DFT (r2SCAN) predicts that Al4Si (space group I4/m) has a V/N of 15.4 A^3/atom.
hybrid DFT (HSE06) predicts that SnLa (space group #63) has an average DOS within approximately ±0.2 eV of the Fermi level of 0.577 states/eV per atom and a Fermi-surface average of v_F of 4.284 10⁵ m/s.
PET-MAD-S 1.6 (machine-learned potential) gives CaScTaCu2 (space group I-4m2) (remark: doubtful: it relaxed to a cell whose proportions differ from the given one's by over 8%) a C44 of 34.74 GPa, a polycrystalline Poisson's ratio ν (Hill average) of 0.340, an aggregate compressional wave velocity V_P of 4.207 km s⁻¹, an aggregate shear-wave velocity V_S of 2.072 km s⁻¹ and a Debye temperature derived from elastic moduli of 255.0 K.
r2SCAN+D3(BJ) gives 1T-TaSe2 (space group P-3m1) (+1% uniaxial strain along [1-100]) a V/N of 22.1 A^3/atom. Experiment gives unstrained TaSe2 (P63/mmc) a volume of 21.67 Å³/atom (diffraction).
DFT (r2SCAN) predicts that TiW2SiC4 (space group #156) ((0001) plane strained biaxially by +1%) has a strain perpendicular to the (0001) plane of -0.920 %.
HSE03 gives Ag3CuTi2 (space group #187) ((11-20) plane strained biaxially by -0.75%) an average DOS within approximately ±0.2 eV of the Fermi level of 0.629 states/eV per atom, a strain energy of 1.211 meV atom⁻¹ and a mean in-plane stress (negative in compression) of -1.720 GPa.
TASK gives Zn2SbBr (space group P-4m2) an electron band mass of 0.25 m₀.
hybrid DFT (HSE06) predicts that AlB3PNAs2 (space group #8) has an E_form of 0.02 eV/atom.
DFT (r2SCAN) gives SnLa2BaO6 (space group #146) (+3% uniaxial deformation along [0001]) a unit cell dimension a of 6.060 Å, a lattice constant c of 16.20 Å, a volumetric mass density of 6.091 g/cm^3, a nearest-neighbor distance averaged over all atoms of 2.208 Å, a shortest O nearest-neighbour distance of 2.097 Å and a largest O–ligand distance in the first coordination shell of 2.536 Å.
DFT (LDA) predicts that ZnAu2AlBa (space group #119) has an average DOS within approximately ±0.2 eV of the Fermi level of 0.518 states/eV per atom.
hybrid DFT (HSE06) predicts that CdSnO3 (space group Cmcm) (on the lattice of SrSnO3) (remark: without LO-TO splitting) has an ω_max(Γ) of 616 cm⁻¹.
HISS predicts that SnHf2 (space group #139) has a B_0 of 125 GPa.
PET-MAD-S 1.6 (machine-learned potential) gives W3VSi2C6 (space group P3m1) a V/N of 11.6 A^3/atom.
WC gives Zn2Ga2YLa (space group #164) an average DOS within approximately ±0.2 eV of the Fermi level of 0.548 states/eV per atom.
DFT (PBEsol) predicts that InPd9Sb2 (space group #164) (remark: without LO-TO splitting) has an ω_max(Γ) of 204 cm⁻¹.
DFT (r2SCAN) predicts that MgCN2 (space group C2/m) has a B_0 of 108 GPa.
DFT (PBEsol) predicts that Al2CuTi3 (space group #6) (remark: without LO-TO splitting) has an ω_max(Γ) of 363 cm⁻¹.
rVV10 predicts that Hf3TeSe2H3I3 (space group Cm) has a V/N of 22.0 A^3/atom.
HISS+SOC predicts that hR24-tungsten triboride has a min. optical phonon freq. at Γ (imag. as negative) of 205.2 cm⁻¹.
DFT (r2SCAN) predicts that ZrAuAl2 (space group P4/mmm) has an E_form of -0.61 eV/atom.
r2SCAN+rVV10 predicts that Mo4S5Se3 (space group Pm) has a V/N of 19.5 A^3/atom.
DFT (LDA) gives AlS (space group P63/mmc) (at 6 GPa) a V/N of 18.5 A^3/atom.
DFT (PBEsol) gives Al2AgCuCo4 (space group #65) ((001) plane strained biaxially by +3%) (remark: without LO-TO splitting) an ω_max(Γ) of 352 cm⁻¹.
DFT (PBEsol) predicts that AlV3Zr2 (space group #166) has a V/N of 16.4 A^3/atom.
CHGNet 0.3.0 (machine-learned potential) predicts that M'-YTaO4 (space group P2/c) (-1.5% biaxial strain in the (010) plane, other dimensions held) has a strain energy of 6.499 meV atom⁻¹ and a mean in-plane stress (negative in compression) of -5.499 GPa.
hybrid DFT (HSE06) gives MgCd2Zn2Se5 (space group I-4m2) a min. optical phonon freq. at Γ (imag. as negative) of 38.65 cm⁻¹.
DFT (r2SCAN) gives Y2TeSeF2 (space group #12) ((010) plane strained biaxially by +0.5%) (remark: doubtful) a mean electronic dielectric constant ε_∞ of 5.766 and a direction-averaged n(0) of 2.401.
AM05 gives GaIn2Co6Sc3 (space group #12) a calculated band-gap energy of 0.00 eV.
DFT (r2SCAN) predicts that Heusler Co2FeGe (+0.8% uniaxial deformation along [111]) has an average DOS within approximately ±0.2 eV of the Fermi level of 0.154 states/eV per atom, a Fermi-surface average of v_F of 9.826 10⁵ m/s, a near-E_F spin polarization of 97.49 %, a largest atomic spin magnetic moment of 3.145 μ_B, a strain energy of 0.741 meV atom⁻¹ and a uniaxial stress (tension positive) of 2.548 GPa.
DFT (PBEsol) predicts that VBa2SbO6 (space group #225) has a B_0 of 156 GPa.
DFT (PBEsol) gives AlNiMoW (space group #216) (constrained to the TaMoNiAl lattice) a net magnetization of 0.00 Bohr magnetons per atom.
DFT (LDA) predicts that BeCd4Se5 (space group I-4) has a calculated E_g (direct) of 0.736 eV.